Calculated properties

Calculations on L10 NiCu [P4/mmm] with DFT-PBEsol yield an average volume per atom of 11 A^3/atom. Calculations on perovskite CaCrO3 with DFT-HSE06 yield a calculated smallest direct gap of 2.20 eV, a ρ of 4.48 g/cm^3 and a decomposition energy ΔEd (compound minus competing phases) of 64 meV per atom. With the learned potential PET-OMATPES, at its own relaxed structure and not DFT's, we obtain for orthorhombic Ba2Ni2PN [Pnma] a volume V after geometry optimisation with a machine-learned force field of 19.82 A^3/atom, a formation energy ΔEf with structures relaxed and evaluated by a machine-learned interatomic potential of -0.673 eV atom⁻¹ and a ML-potential decomposition energy (negative if stable, all structures relaxed with the same potential) of 139 meV per atom. With r²SCAN+rVV10, we obtain for tetragonal NaPd4P2 [P4/nmm] a ρ of 7.83 g/cm^3, a decomposition energy ΔEd (compound minus competing phases) of 59 meV per atom, an atomisation energy per atom of 4.20 eV atom⁻¹ and a DOS(EF) of 0.53 per eV per atom. With DFT-PBE, we obtain for hexagonal Sc3SnB4 [P-6m2] an average volume per atom of 13 A^3/atom. With r²SCAN+rVV10, we obtain for tetragonal Pb2ThXeO4 [P4/mmm] a ρ of 7.77 g/cm^3, a decomposition energy ΔEd (compound minus competing phases) of 50 meV per atom and an atomisation energy per atom of 5.20 eV atom⁻¹. With DFT (LDA), we obtain for Li2Cr2Si2O11 [P1] (compare: mixture) a V0 (LDA) of 13.35 A^3/atom and a LDA formation energy of -2.460 eV atom⁻¹. With DFT-HSE06, we obtain for rhombohedral Mg3GaN3 [R3m] an average volume per atom of 12 A^3/atom. Calculations on Cu2MgO2 [P-3m1] with DFT-PBE yield an average volume per atom of 10 A^3/atom. With r²SCANh, we obtain for hexagonal YPtAs [P63/mmc] a calculated energy band gap of 0.0 eV. With HSEsol, we obtain for LaHTe [P63/mmc] an average volume per atom of 22 A^3/atom. Calculations on HgB2S4 [I-4] with DFT-HSE06 yield a calculated energy band gap of 2.6 eV. Calculations on trigonal LaAlSi2 [P-3m1] with DFT-PBE yield a magnetic moment of 0.0 μB/atom. Calculations on monoclinic Ca2MnTeO6 [P21/c] with r²SCAN+U yield an average volume per atom of 12 A^3/atom. With DFT-r2SCAN, we obtain for orthorhombic La6Ir2Al [Immm] a formation energy of -0.6 eV atom⁻¹. Calculations on tetragonal NbBO4 [I41/amd] with an optimally tuned hybrid (PBE-based) yield an optimally tuned αSR of 24.3 % and a second central moment of the Wannier function used in the tuning procedure of 1.04 Å². Calculations on Ba2OI2 [Ibam] with an optimally tuned hybrid (PBE-based) yield an optimally tuned αSR of 21.9 % and a second central moment of the Wannier function used in the tuning procedure of 1.80 Å². Calculations on orthorhombic CsZnBS3 [Ama2] with DFT-r2SCAN yield a ρ of 3.44 g/cm^3, a decomposition energy ΔEd (compound minus competing phases) of 84 meV per atom and an atomisation energy per atom of 3.79 eV atom⁻¹. Calculations on orthorhombic Tb2AuGe6 [Amm2] with DFT-r2SCAN (remark: 4f moments left out) yield a magnetic moment of 0.0 μB/atom. Calculations on HgPtO2 [P21/c] with r²SCAN+D4 yield a formation energy of -0.5 eV atom⁻¹. With DFT-r2SCAN, we obtain for orthorhombic Ag5PS4Cl2 [Amm2] an average volume per atom of 22 A^3/atom. As measured, Ag5PS4Cl2 (Amm2) has a volume of 21.53 Å³/atom (diffraction). Calculations on tetragonal CdAsP [P4322] with DFT-HSE06 yield a calculated smallest direct gap of 1.18 eV. With DFT-HSE06, we obtain for monoclinic BiPtTe5Br3 [Cc] a calculated energy band gap of 1.4 eV. With DFT-r2SCAN, we obtain for cubic CaLaIr4 [F-43m] (no spin) an average volume per atom of 18 A^3/atom. Calculations on tetragonal Cu2ZnTiS4 [I-42m] with DFT-HSE06 yield a calculated energy band gap of 1.6 eV. Calculations on monoclinic KAsSeS [Cm] with DFT-HSE06 yield a calculated smallest direct gap of 1.01 eV. With r²SCAN+D3, we obtain for triclinic Ca(OH)Cl·5H2O [P1] a ρ of 1.60 g/cm^3 and a decomposition energy ΔEd (compound minus competing phases) of 25 meV per atom. Calculations on FrFeMo2O8 [C2/m] with r²SCAN+U yield a calculated smallest direct gap of 3.00 eV. With DFT-PBE, we obtain for tetragonal Ba3MgBi2 [I4/mmm] a formation energy of -0.7 eV atom⁻¹. Calculations on monoclinic Zr2Mo3Ge4 [P21/c] (no spin) with DFT-r2SCAN yield an average volume per atom of 17 A^3/atom. Calculations on tetragonal Ra4BiAsO [I4mm] with DFT-r2SCAN yield a ρ of 7.30 g/cm^3, a decomposition energy ΔEd (compound minus competing phases) of -6 meV per atom and an atomisation energy per atom of 3.55 eV atom⁻¹. Calculations on cubic SrMn2UO6 [Fm-3m] with r²SCAN+U yield a magnetic moment of 0.0 μB/atom.